DFT results

According to r2SCAN meta-GGA, the (010) face of RhTiCoSe₄ in Cm (slab thickness = 5.2 Å) has a largest spin moment on one atom of 2.022 μB.
At the DFT-LDA level, Te_Br in a sheet of Sr₂SeBr₂ (1 out of 14) (remark: doubtful: differences from other cells or methods may come from unequal k-meshes, smearings or other settings) shows a largest spin moment on one atom of 0.320 μB.
According to r2SCAN meta-GGA, a neutral O vacancy (3-fold site) in SrSiV2O8 in P-3 (36-atom cell) (remark: doubtful: the result may have an error that comes from the set-up or the analysis) has a largest spin moment on one atom of 0.715 μB.
According to HSE06 hybrid DFT, the (11-20) surface of RbCrSe2 in R-3m (5.7 Å film) has a largest spin moment on one atom of 3.485 μB.
At the PBEsol+SOC level, FeTlNa₂O₄ in P2/m shows a largest spin moment on one atom of 3.882 μB and a largest orbital moment on one atom, in size of 0.027 μB.
According to rVV10, CuO₂F₂ in C2/m has a largest spin moment on one atom of 0.705 μB.
According to HISS, the (100) face of NiRb₂Cl₅ in I4mm (slab thickness = 7.0 Å) has a largest spin moment on one atom of 1.069 μB.
According to DFT (PBEsol), CuAgF₆ in R3̄ has a largest spin moment on one atom of 0.595 μB.
At the HLE17 level, O_F in RhNiF₆ in R3̄ (16.7% O-doped) shows a largest spin moment on one atom of 1.659 μB.
At the r2SCAN meta-GGA level, MnTe₂S₆ in C2/m shows a largest spin moment on one atom of 3.062 μB.
At the revTPSS level, MoKCs₂BrCl₅ in I4mm shows a largest spin moment on one atom of 0.810 μB.
At the HSE06 hybrid DFT level, the (112̄0) face of RhRb₂F₆ in P3̄m1 (slab thickness = 8.8 Å) shows a largest spin moment on one atom of 0.702 μB.
At the HSE06 hybrid DFT level, a (001) slab of calcium ruthenium trioxide (CaRuO₃) (thickness ≈ 8 Å, S substituted for the outermost O) shows a largest spin moment on one atom of 1.034 μB.
At the HSE06 hybrid DFT level, the (112̄0) face of cesium nickel bromide (CsNiBr₃) in P6₃/mmc (slab thickness = 11.1 Å) shows a largest spin moment on one atom of 1.650 μB.
According to HSE06 hybrid DFT, the (010) face of IrCeSr₂O₆ in P2₁/c (slab thickness = 11.7 Å) has a largest spin moment on one atom of 0.506 μB.
According to HSE06 hybrid DFT, the (010) face of CoBa₂B₂O₆ in C2/m (slab thickness = 7.9 Å) (remark: not the ground state) has a largest spin moment on one atom of 2.692 μB.
At the HISS level, MnMg₄STe₄ in I4̄ shows a largest spin moment on one atom of 4.604 μB.
According to DFT (PBEsol), the (11-20) surface of RbCrVCl6 in P312 (9.3 Å film) has a largest spin moment on one atom of 3.108 μB.
According to HSE06 hybrid DFT, MnKSbI₆ in P312 has a largest spin moment on one atom of 4.706 μB.
At the r2SCAN meta-GGA level, a substitutional vanadium impurity at the Cr site in CrSc₂H₆ in Fm3̄m (1 out of 4) (remark: doubtful) shows a largest spin moment on one atom of 0.629 μB.
According to r2SCAN+D3(BJ)-ATM, the (010) surface of KRuO3 in P21/c (8.2 Å film) has a largest spin moment on one atom of 0.467 μB.
At the AM05 level, copper chromium disulfide (CuCrS₂) in R3m shows a largest spin moment on one atom of 2.949 μB. In experiments on it, the ordered moment is 2.37 μB (for Cr, by neutron diffraction).
At the r2SCAN meta-GGA level, RuLaBa₂O₆ in Fm3̄m (remark: not the ground state) shows a largest spin moment on one atom of 1.816 μB. As measured, RuLaBa2O6 (P-1) has an ordered moment of 1.96 μB (powder, for Ru, neutron diffraction).
At the HSE06 hybrid DFT level, the (0001) face of Co₃La₃Sb in P6₃/m (slab thickness = 6.4 Å) shows a largest spin moment on one atom of 1.173 μB.